Formula; Symmetry; System; Theory; Remark; Result; expt.
cubic BaMg₃; Fm3̄m; -; vdW-DF-cx; doubtful; mean Fermi velocity 3.200 10⁵ m/s; -
BaAl2Si2; I4/mmm; (101) surface, 8.0 Å film; DFT-PBEsol; -; "mean distance to the nearest neighbour 2.645 Å; distance between the film's outermost nuclei 6.620 Å; shortest distance between two atoms 2.438 Å"; -
MgGaAs; C2; (100) surface, 11.1 Å film; DFT-r2SCAN; -; calculated smallest direct gap 0.228 eV; -
Rh6B2Sn3Bi2; P-62m; neutral Bi vacancy, 26-atom cell; DFT-PBEsol; -; density of states within about 0.4 eV of the Fermi level 0.392 states/eV per atom; -
tetragonal Y₄ZnAl₃; P4/mmm; -; DFT-r2SCAN; -; volume 23 Å³/atom; -
monoclinic Cu₃Au₂Sn; C2; -; PET-OMAD-S (machine-learned potential); -; bulk modulus 130 GPa; -
IrPTe; Pca21; -; DFT (LDA); doubtful: it includes the strain energy of another functional's geometry; formation energy -0.5 eV/atom; -
tetragonal CaGa₄(100) surface; I4/mmm; 8.6 Å film; DFT-r2SCAN; -; work function 4.0 eV; -
triclinic MgZr₅In₆; P1̄; titanium substituting for zirconium (next to 8 In, 1 Mg and 3 Zr), 1 in 10; SevenNet-0 (machine-learned potential); -; substitution energy 0.4 eV; -
monoclinic ordered CdS₀.₂Te₀.₈; Cm; selenium substituting for tellurium (site 2 of 4), 1 in 12; HSE06@PBE; -; "calculated widest gap near the Fermi level 0.949 eV; calculated gap between filled and empty levels 0.949 eV"; -
tetragonal Hf₂RhZn(110) surface; P4/mmm; 7.0 Å film; DFT-HSE06; -; work function 4.2 eV; -
orthorhombic TaW₃Mo₄(010) surface; Immm; 4.5 Å film; HISS; -; calculated band gap 0.0 eV; -
orthorhombic HfNiBi; Pmma; -; HSE06+D3(BJ); doubtful: the average over energy may be far from the value at the Fermi level itself, and can even change the other way; density of states within about 0.4 eV of the Fermi level 0.450 states/eV per atom; -
Ti6Fe4AlIn; I4/mmm; -; DFT-PBEsol; -; "density of states within about 0.4 eV of the Fermi level 0.709 states/eV per atom; energy of mixing from Ti3Fe2Al and Ti3Fe2In in the P4/mmm structure 8.205 meV/atom"; -
NaCl-type SnSe(001) surface; -; 14.9 Å film; PBEsol+SOC; doubtful: the gap is so narrow that the bands may be crossed or inverted; calculated smallest direct gap 0.057 eV; bulk SnSe (orthorhombic (GeS-type, Pnma)): smallest direct gap 1.07 eV (single crystal, 20 K, photoreflectance)
monoclinic TiMoSe₄; C2/m; -; PET-OMat-S (machine-learned potential); doubtful: it includes the strain energy of another functional's geometry; formation energy -0.8 eV/atom; -
orthorhombic HfNbN₂; Pbcm; -; DFT-HSE06; -; calculated band gap 0.0 eV; -
rhombohedral Hf₂InN; R3m; -; TASK; -; "density of states within about 0.2 eV of the Fermi level 0.325 states/eV per atom; mean Fermi velocity 5.573 10⁵ m/s"; -
monoclinic IrAgBi₂O₈; P2/m; neutral oxygen vacancy defect (site 2 of 3), 24-atom cell, from the pure elements; DFT-HSE06; doubtful: it includes the strain energy of another functional's geometry; formation energy 1.0 eV; -
orthorhombic Ba₃Cu₂Fe₂O₅Se₂; Fmmm; -; DFT-r2SCAN; not the ground state; "lattice constant a 5.714 Å; lattice constant b 5.718 Å; lattice constant c 28.57 Å"; -
monoclinic Mo₂AsS₂(110) surface; P2₁/m; 11.2 Å film; DFT-PBEsol; -; density of states within about 0.2 eV of the Fermi level 0.533 states/eV per atom; -
monoclinic BaLaAlS₄; P2₁/m; gadolinium substituting for lanthanum, 1 in 4; DFT-HSE06; -; "calculated widest gap near the Fermi level 2.674 eV; calculated gap between filled and empty levels 2.674 eV; net spin moment of the cell 7 μB; largest spin moment on one atom 7.026 μB"; -
tetragonal Y₃LuCu₄C₄; I4̄2m; -; r2SCAN+SOC; -; formation energy -0.3 eV/atom; -
orthorhombic InGa₅P₄As₂; C222; zinc substituting for gallium (site 1 of 3), 1 in 10; DFT (LDA); doubtful: it includes the strain energy of another functional's geometry; substitution energy 0.8 eV; -